Compound & Symmetry & System & Theory & Remark & Result & expt. \\
\hline
antifluorite Na$_{2}$O & - & - & r2SCAN & - & lattice thermal conductivity in its best direction at 300 K by the Boltzmann equation in r2SCAN 9.96 W/(m K) & - \\
Cd$_{15}$Mg$_{2}$K$_{2}$ & R-3m & - & r2SCAN & - & resistivity at 300 K of a square wire 8 nm wide in r2SCAN, with any correction for spin-orbit coupling 52.4 μΩ cm; Drude lifetime of the electrons at 300 K in r2SCAN, with any correction for spin-orbit coupling 6.6 fs; phonon-limited resistivity at 77 K by Ziman's formula in r2SCAN, with any correction for spin-orbit coupling 7.83 μΩ cm; plasma energy in r2SCAN, with any correction for spin-orbit coupling 4.60 eV; rise of the phonon-limited resistivity with temperature at 300 K in r2SCAN, with any correction for spin-orbit coupling 0.341 % per K; ratio of the highest to the lowest resistivity by direction in r2SCAN, with any correction for spin-orbit coupling 1.13 & - \\
BeMn$_{2}$B$_{2}$ & Cmmm & (041) surface plane & r2SCAN & - & surface energy 2.3 J/m² & - \\
CrHf$_{5}$Sb$_{2}$ & I4/mcm & - & r2SCAN, for the best-conducting or the mean polarisation & above a zero of ε1 at 0.83 eV that is too damped to count & energy of the lowest plasmon for the best-conducting or the mean polarisation 18.33 eV & - \\
Re$_{2}$BiO$_{6}$ & C2/c & - & r2SCAN, for the best-conducting or the mean polarisation & above a zero of ε1 at 1.42 eV that is too damped to count & energy of the lowest plasmon for the best-conducting or the mean polarisation 11.46 eV & - \\
La2ZnO4 & Pnma & - & r2SCANh & - & electronic permittivity 3.65; lowest optical vibration at Γ 51 cm⁻¹; highest vibration at Γ, with the longitudinal shift 683 cm⁻¹ & - \\
Ca7Sn3O2 & Cmmm & - & HSE06 & - & density 3.91 g/cm³; energy above competing phases 96 meV/atom & - \\
MnLaSrSbO$_{6}$ & Pc & - & HSE06 & - & highest vibration at Γ, without the longitudinal shift, in HSE06 684 cm⁻¹; strength of the strongest infrared line in HSE06 856 km/mol per formula unit; strength per volume of all the infrared lines in HSE06 56.63 km/mol per Å³; share of the strongest infrared line in the strength of all, in HSE06 11 % & - \\
cubic TiSrO$_{3}$ & Pm-3m & gap: HSE06, wavelength: 589, thickness: 500 & r2SCAN & - & theoretical Kane energy of the transition across the least direct gap 1.00 eV & - \\
Ho$_{2}$O$_{6}$S & C2/c & (110) surface plane & r2SCAN & - & surface energy 0.9 J/m² & - \\
Ca$_{2}$Na$_{5}$ & R-3m & - & r2SCAN & - & density 1.15 g/cm³; energy above competing phases 21 meV/atom; cohesive energy 1.34 eV/atom; states at Fermi level 0.59 per eV per atom & - \\
Zn$_{2}$CdMg$_{2}$S$_{5}$ & I-4m2 & - & AMSET without the carriers' screening of phonons (r2SCAN's bands fitted to HSE06's, with spin-orbit coupling) & - & mobility of electrons at 600 K by AMSET 51 cm²/(V s); peak power factor with electrons at 600 K by AMSET 2.9 μW/(cm K²); Seebeck coefficient with 10¹⁹ electrons per cm³ at 600 K by AMSET -204 μV/K; peak figure of merit with electrons at 600 K for an assumed lattice 0.15; mobility of electrons at 600 K by AMSET along the second-best axis 52 cm²/(V s); rate at which polar phonons scatter electrons in the pure crystal at 600 K 130.2 per ps & - \\
TiZrO$_{4}$ & P2$_{1}$2$_{1}$2 & - & r2SCAN & - & shear modulus 82 GPa; Young's modulus 217 GPa & TiZrO4 (alloy, Pbcn): Young's modulus = 161 GPa (impulse excitation on ceramics of several porosities) \\
Y3GaS6 & Cmc21 & (131) surface & r2SCAN & - & surface energy 0.7 J/m² & - \\
Pt$_{6}$TaHf & P6$_{3}$/mmc & - & r2SCAN & - & root-mean-square Fermi velocity 2.99 10⁵ m/s; plasma frequency along a 2.63 eV; plasma frequency along b 2.63 eV; plasma frequency along c 1.99 eV & - \\
zinc blende GaAs & - & - & HSE06 & - & complexity factor of the holes in HSE06 2.0; hole mass in HSE06, in the lightest direction 0.38 mₑ; hole mass in HSE06, in the heaviest direction 0.38 mₑ; least vertical distance from the holes' band to the next, near its edge, in HSE06 0.00 eV; assured complexity factor of the holes in HSE06 2.0; assured density-of-states mass of the holes in HSE06 0.60 mₑ & - \\
orthorhombic Cr$_{2}$B & - & - & r2SCAN & - & volume 9 Å³ per atom & Cr2B (I4/mcm): volume = 9.67 Å³/atom (diffraction) \\
CaAu6Si2 & P4/mmm & - & r2SCAN, with independent particles & - & film's extinction coefficient k at 193 nm 1.45; film's refractive index n at 193 nm 1.42 & - \\
Ni$_{4}$MgO$_{8}$ & R-3m & - & HSE06, on the structure from r2SCAN+U & - & electronic permittivity 6.60 & - \\
TiCaSiO$_{5}$ & C2/c & - & r2SCAN+rVV10 & - & energy of formation -3.4 eV per atom & TiCaSiO5 (sphene): formation enthalpy = -2596.6 kJ/mol (298.15 K) \\
KMgAs & P4/nmm & (001) surface & r2SCAN+rVV10 & - & surface energy 0.2 J/m² & - \\
CrPd2Cu & P4/mmm & - & r2SCAN & - & mean ε2 of the transitions between bands from 800 to 2500 nm 35.7; mean absorption of a small sphere in water from 700 to 1350 nm 5.2 μm² per μm³; mean absorption of a small sphere in water from 400 to 700 nm 18.7 μm² per μm³ & - \\
Zn3SbI3 & Pm & carriers: both & HSE06 with spin-orbit coupling where it matters & - & mean electron mass 0.24 electron masses & - \\
Mo$_{2}$MgLa$_{4}$O$_{12}$ & P-1 & - & r2SCAN+U & - & density 6.66 g/cm³; energy above competing phases 21 meV/atom & - \\